DFT results

Within BEEF-vdW, GeSnC in Imma, #74 (remark: doubtful: the cells may differ in a second way, such as a distortion that only some of them made, so their differences needn't come from the stated change) is found to have a near-Fermi-level density of states (DOS, window half-width ≈ 0.4 eV) of 0.261 states/eV per atom.
Within DFT (r2SCAN), La3Zn4Sn2 in C2/m, #12 is found to have an average volume per atom of 25.4 A^3/atom.
Within EAM (force field), FeCoPd4Ni5 in Cm (+1.5% biaxial strain in the (001) plane) is found to have a strain energy per atom of 3.315 meV/atom and a mean in-plane stress σ_∥ (positive = tensile) of 2.727 GPa.
Within PET-OMat-S (machine-learned potential), Sr3AsClBr2 in P4/mmm, #123 is found to have an E_form of -2.00 eV per atom.
Within PET-MAD-S 1.6 (machine-learned potential), Ag3ScGa2Se6 in I-4 is found to have an average volume per atom of 25.8 A^3/atom.
Ti3MoCu3 in R3m, #160 was studied in EAM (force field), where its c44 equals 34.31 GPa, its ν_VRH equals 0.368, its v_L (polycrystal) equals 4.798 km/s, its polycrystalline shear wave velocity equals 2.191 km/s and its Debye characteristic temperature from elastic data equals 294.6 K.
Within rev-vdW-DF2, MoPt3Te8 in C2/m, #12 (remark: doubtful: the average over energy may be far from the value at the Fermi level itself, and can even change the other way) is found to have a near-Fermi-level density of states (DOS, window half-width ≈ 0.4 eV) of 0.509 states/eV per atom.
Ga5N2AsSb2 in I-4m2, #119 was studied in DFT (r2SCAN), where its calculated bandgap equals 0.00 eV.
Cu2Co2Al7 in C2/m, #12 was studied in BEEF-vdW, where its E_form equals -0.27 eV per atom.
Within RPA@r2SCAN, MoN in P6_3/mmc, #194 is found to have an E_form of -0.40 eV per atom. In the lab, MoN (phase not stated) shows a formation enthalpy of -17 kcal/mol.
Pr2ZrO2 in I4/mmm was studied in DFT-PBEsol, where its calculated bandgap equals 0.00 eV.
Within DFT-PBEsol, CrN in P6_3mc, #186 is found to have an average volume per atom of 7.9 A^3/atom. Experiment gives CrN (Fm-3m) a volume of 8.92 Å³/atom (diffraction).
FeCl2F6 in R-3, #148 (at 6 GPa) was studied in rev-vdW-DF2, where its calculated bandgap equals 0.00 eV.
Ag2InSeS2 in Cc, #9 was studied in WC (remark: doubtful: the average over energy may be far from the value at the Fermi level itself, and can even change the other way), where its near-Fermi-level density of states (DOS, window half-width ≈ 0.4 eV) equals 0.486 states/eV per atom.
Within DFT-PBEsol, As3N5 in C2/c (remark: without LO-TO splitting) is found to have a highest optical phonon frequency at Γ of 1212 cm-1.
Within vdW-DF2, Ag6AsPS6 in R3 (at 0.5 GPa) is found to have a directionally averaged hole effective mass (harmonic mean) of 0.765 m_e.